Crystal  Symmetry  System  experiment  Functional  Remark  Result
hexagonal ThRb2F6  P-62m  -  -  DFT (PBEsol)  -  lowest ω_opt(Γ) (< 0 if imaginary) 46.03 cm-1; orientationally averaged electronic relative permittivity ε_r,∞ 2.416; directionally averaged long-wavelength refractive index 1.554; birefringence (n_e − n_o) 0.035
tetragonal ordered Hf0.25Zr0.75N  P4/mmm  -1.2% biaxial strain in the (001) plane  -  DFT (PBE)  doubtful  E_strain 6.828 meV atom⁻¹
CO2  Fd-3m  -  -  DFT (LDA)  -  calculated E_gap 4.48 eV
marcasite-type NiSb2  -  -2.4% biaxial strain in the (001) plane  unstrained NiSb2 (Pnnm): volume = 19.00 Å³/atom (diffraction)  DFT (PBE)  -  average volume per atom 21.0 Å^3/atom
cubic AlRu2Mo  Fm-3m  -  -  DFT (PBE)  -  density of states N(E) averaged over approximately E_F ± 0.2 eV 0.972 states/eV per atom; Fermi velocity averaged over the Fermi surface 2.395 10⁵ m/s; G_VRH 82.88 GPa; Hill-averaged Young's modulus 223.4 GPa; C11 318.4 GPa; C12 207.5 GPa
rutile ZnF2  P42/mnm  -  density = 4.84 g/cm³ (tetragonal), a = 4.7, c = 3.13 Å (rutile)  DFT (PBEsol)  -  mass per unit volume 4.928 g/cm3; mean distance to the closest neighbouring atom 2.028 Å; a-axis length 4.719 Å; lattice parameter c 3.129 Å; mean bond length between the Zn site and its 6 nearest neighbours 2.036 Å
CdSnO2  P4/nmm  -  -  DFT (PBE)  -  density of states N(E) averaged over approximately E_F ± 0.2 eV 0.197 states/eV per atom
Cu3S2Se  P-6m2  -  -  SevenNet-l3i5 (machine-learned potential)  -  lowest ω_opt(Γ) (< 0 if imaginary) -33.04 cm-1
orthorhombic In6P5As  C222  -  -  GFN1-xTB (tight binding)  without LO-TO splitting  ω_max(Γ) 343 cm-1
tetragonal GaMg6LiO8  P4/mmm  +1% uniaxial strain along [110]  -  vdW-DF-cx  -  average electron effective mass 0.43 m0
tetragonal ordered Ba0.5Ca0.5ZrO3  P4/mmm  -  -  DFT (PBE)  -  formation enthalpy -3.22 eV per atom
B2 AlRu  Pm-3m  +1.5% biaxial strain in the (111) plane, other dimensions held  -  PET-MAD-S 1.6 (machine-learned potential)  -  lowest ω_opt(Γ) (< 0 if imaginary) 293.7 cm-1
rutile CrO2  -  -2.4% biaxial strain in the (110) plane  -  DFT (PBEsol)  doubtful  E_strain 24.02 meV atom⁻¹
cuprite (Cu2O)  -  +2.25% shear strain between [001] and [110]  -  DFT (PBE)  -  E_strain 0.166 meV atom⁻¹; τ_shear 0.166 GPa
Ba3ZrSn2O9  P4/mmm  +2.4% biaxial strain in the (001) plane, other dimensions held  -  DFT (PBE)  -  average electron effective mass 0.21 m0
hexagonal CuBr  P6_3/mmc  -  -  DFT (PBE)  doubtful: it includes the strain energy of another functional's geometry  ΔE relative to Pa-3 2.96 meV atom⁻¹
Au5Ag6In3  P3m1  -2.25% biaxial strain in the (0001) plane, other dimensions held  -  PET-OMat-S (machine-learned potential)  -  E_strain 10.89 meV atom⁻¹; mean biaxial stress (tension positive) -4.399 GPa
trigonal YLuO3  P3m1  -1% uniaxial strain along [11-20]  -  DFT (PBE)  -  average volume per atom 13.4 Å^3/atom
hexagonal WTaSe4  P-6m2  -  -  PBE+D3(BJ)  -  lowest ω_opt(Γ) (< 0 if imaginary) 24.52 cm-1
Sc2TiSiO7  Cm  -  -  MACE-MPA-0 (machine-learned potential)  -  average volume per atom 12.7 Å^3/atom
CdCl2-type NiCl2  R-3m  -3% biaxial strain in the (0001) plane  -  MACE-MPA-0+D3(BJ) (machine-learned potential)  -  E_strain 17.41 meV atom⁻¹; mean biaxial stress (tension positive) -4.764 GPa
trigonal VHf2  P-3m1  at 1 GPa  -  DFT (PBE)  -  density of states N(E) averaged over approximately E_F ± 0.2 eV 1.032 states/eV per atom
Cs2SnClI5  I4mm  -  -  r2SCAN+D3(BJ)  doubtful: it includes the strain energy of another functional's geometry  formation enthalpy -1.40 eV per atom
HfAl2  Fd-3m  -  -  DFT (PBEsol)  -  lowest ω_opt(Γ) (< 0 if imaginary) 113.6 cm-1
tetragonal ordered Ge0.5Sn0.5Br2  P4/nmm  -  -  HSE06@PBE  -  calculated min. direct gap 1.961 eV
BeZnS2  R3m  +3% biaxial strain in the (0001) plane  -  DFT (PBEsol)  -  static k value 8.8
orthorhombic Ta2O5  Pmmn  -1.5% biaxial strain in the (100) plane, other dimensions held  -  DFT (PBE)  -  mean distance to the closest neighbouring atom 1.930 Å; shortest Ta–neighbor distance in the first coordination shell 1.893 Å; longest center-to-vertex distance in the Ta coordination polyhedron 2.191 Å
tetragonal GeZrN2  P4/mmm  -  -  DFT (PBEsol)  -  lowest ω_opt(Γ) (< 0 if imaginary) -160.9 cm-1
rhombohedral ScB2N3  R-3c  -  -  rev-vdW-DF2  without LO-TO splitting  ω_max(Γ) 1174 cm-1
HgCd7S6Se2  Cm  -  -  hybrid DFT (HSE06)  -  calculated min. direct gap 1.573 eV
monoclinic ordered LaGa0.5Al0.5O3  C2/m  -  -  SevenNet-0 (machine-learned potential)  -  lowest ω_opt(Γ) (< 0 if imaginary) 46.81 cm-1
hexagonal BaLiP  P-62m  -  -  DFT (PBEsol)  -  lowest ω_opt(Γ) (< 0 if imaginary) 74.18 cm-1